Calculated properties

At the HSE level, CoFe6MnNi6Pt2 [No. 8] shows a density of states within about 0.4 eV of the Fermi level of 0.347 states/eV per atom, a spin polarisation near the Fermi level of -44.23 % and a largest spin moment on one atom of 3.876 μB.
At the GGA-PBEsol level, HfTi2Se6 [C2/m] (-1.6% biaxial strain in the (001) plane) shows a volume of 22.6 Å³ per atom.
According to GGA-PBEsol, Ba4Bi2CaN2Sr [No. 65] has a volume of 30.4 Å³ per atom.
According to CHGNet 0.3.0 (machine-learned potential), α-sodium ferrite [No. 166] (remark: not the ground state) has a volume of 11.0 Å³ per atom. In experiments on NaFeO2 (Pna21), the volume is 13.60 Å³/atom (diffraction).
At the HSE level, H4MnAs3NS6 [R3] shows a net moment of 0.33 μB per atom.
At the MS0 level, Cl10Ge4H6Sn4 [No. 2] (remark: doubtful: it includes the strain energy of another functional's geometry) shows an energy of formation of -0.43 eV per atom.
According to GGA-PBEsol, Fe2Ni2PdPt2 [No. 12] has a volume of 12.8 Å³ per atom.
According to r²SCAN, TiSnPtSe6 [R3] has a computed band gap of 0.30 eV.
At the r²SCAN level, R-phase bismuth iron oxide (under +5.4% shear between [0001] and [11-20]) shows a largest spin moment on one atom of 3.869 μB, an energy relative to the unstrained cell of 3.771 meV/atom and a shear stress of 1.796 GPa. Experimentally, unstrained BiFeO3 (perovskite, R3c) has an ordered moment of 3.7 μB (for Fe, neutron diffraction).
At the r²SCAN level, FeInIr2 [No. 225] shows a volume of 15.3 Å³ per atom.
According to MACE-MPA-0 (machine-learned potential), Co2Pd7 [P-31m] (remark: without LO-TO splitting) has a top optical phonon of 214 cm⁻¹.
At the GGA-PBEsol level, CoCu4Ni3 [No. 35] shows a longitudinal speed of sound in a polycrystal of 5.674 km/s, a transverse speed of sound in a polycrystal of 2.891 km/s and an elastic Debye temperature of 436.0 K.
According to HSE, CsGd4O8Rb3 [No. 166] has an elastic constant C33 of 140.1 GPa, an elastic constant C44 of 26.96 GPa, a largest spin moment on one atom of 6.945 μB, a Poisson's ratio (Hill average) of 0.265, a longitudinal speed of sound in a polycrystal of 4.641 km/s and a transverse speed of sound in a polycrystal of 2.623 km/s.
At the GGA-PBEsol level, CeCs2I6 [No. 225] shows an energy of formation of -1.57 eV per atom.
According to PET-OMat-S (machine-learned potential), Ta3CoBi [P21/m] has a lowest optical phonon at the zone centre (negative if imaginary) of 49.99 cm⁻¹.
According to rev-vdW-DF2, Co4NNi4 [No. 139] (under uniaxial strain of +1.2% in the [001] direction) has a density of states within about 0.2 eV of the Fermi level of 1.450 states/eV per atom, a spin polarisation near the Fermi level of -60.76 % and a largest spin moment on one atom of 1.192 μB.